Calculated properties

| formula | symmetry | observed | functional | result |
|---|---|---|---|---|
| InN3Sc2 | Immm | - | PET-OMat-S (machine-learned potential) | lowest q = 0 optical phonon frequency ν_opt (minus sign if imaginary) 137.4 cm-1 |
| EuGe4In2Ir4 | I-42m | a = 6.902, c = 8.715 Å | PBE+U | lattice parameter a 7.010 angstrom; length of lattice vector c 8.813 angstrom |